Compound & Space group & System & Method & Calculated energy gap [eV] & experiment \\
\hline
Cs$_{2}$PbSnI$_{6}$ & P4/m & - & HSE06@PBE & 1.25 & CsPb0.5Sn0.5I3 (alloy, Pnma): band gap = 1.34 eV (film, optical absorption) \\
MoGeNi & I4mm & in the unit cell of MoGeSi & optB86b-vdW & 0.00 & - \\
ordered Ga$_{1.5}$Al$_{0.5}$BP$_{3}$ & Cm & - & DFT (PBE) & 0.89 & - \\
RhIrNiAl & R3m & - & DFT (LDA) & 0.00 & - \\
Ti3Nb & Imm2 & -3% biaxial strain in the (100) plane & DFT (PBE) & 0.00 & unstrained Ti3Nb (phase not stated): band gap = 0 eV (a metal, no gap) \\
ordered Mg$_{0.75}$Zn$_{0.25}$SiN$_{2}$ & P1 & - & PBE0 & 5.95 & - \\
Na$_{6}$S$_{5}$O & P31m & - & HSE06@PBE & 2.10 & - \\
Ba$_{2}$SrHf$_{3}$O$_{9}$ & P4/mmm & - & PBE0@PBE & 6.06 & - \\